First-principles data

With AM05, we obtain for Ta$_{2}$GaGe (R3m) (remark: doubtful: it includes the strain energy of another functional's geometry) a formation enthalpy of -0.11 eV atom⁻¹.

Calculations on TiVPd8 (P4/m) with r2SCAN yield a mean atomic volume of 14.8 Å³ per atom.

With HSE06, we obtain for HfPtAg$_{2}$ (I4/mmm) a frequency of the lowest Γ-point optical mode (negative values denote imaginary frequencies) of 90.31 cm-1.

With PBEsol+DMFT, we obtain for BeLiVO$_{4}$ (I$\bar{4}$) ((100) plane strained biaxially by +0.75%) a calculated electronic band gap of 4.20 eV.

Calculations on HfZrO4 (C2/m) (on the lattice of HfTiO4) with r2SCAN+D3(BJ)-ATM yield a calculated lowest direct band-gap energy E$_{dir}$ of 5.050 eV.

Calculations on stannite Cu$_{2}$CdSiTe$_{4}$ ((001) plane strained biaxially by +1%) with HSE06 yield a mean atomic volume of 28.5 Å³ per atom.

Calculations on SrPbHf2O6 (Imm2) with LDA yield a calculated electronic band gap of 3.44 eV.

With HISS, we obtain for YMgB4 (P6/mmm) (1 + 1 superlattice) a mean atomic volume of 10.7 Å³ per atom.

With r2SCAN, we obtain for Mg2RhAlIn2 (C2/m) a mean interatomic distance between aluminum and its 12 nearest neighbouring atoms of 2.983 angstrom and a mean interatomic distance between indium and its 12 nearest neighbouring atoms of 2.994 angstrom.

Calculations on MgMoN2 (P63/mmc) (+3% biaxial strain in the (10-10) plane) with r2SCAN yield a lattice parameter c of 10.84 angstrom, a crystal density of 6.090 g cm⁻³, an average distance from each atom to its closest neighbor of 2.125 angstrom, a minimum first-shell distance around Mg of 2.172 angstrom, a largest Mg–ligand distance in the first coordination shell of 2.215 angstrom and an out-of-plane strain ε$_{⊥}$ for the (10$\bar{1}$0) orientation of -1.231 %. Experimentally, unstrained MgMoN2 (P63/mmc) has a = 2.911, c = 10.55 Å (powder XRD).

Calculations on Al4CO4 (Cmc21) (-1% uniaxial strain along [010]) with r2SCAN+D3(BJ)-ATM yield a strain energy of 0.505 meV/atom and a uniaxial stress (+ tensile, − compressive) of -1.311 GPa.

With PBEsol, we obtain for TiPdIn (Cmcm) (remark: doubtful: two programs disagree under PBEsol) a D(E) averaged from about 0.2 eV below to about 0.2 eV above E$_{F}$ of 0.804 states/eV per atom and a highest spin moment of any atom of 0.358 Bohr magnetons.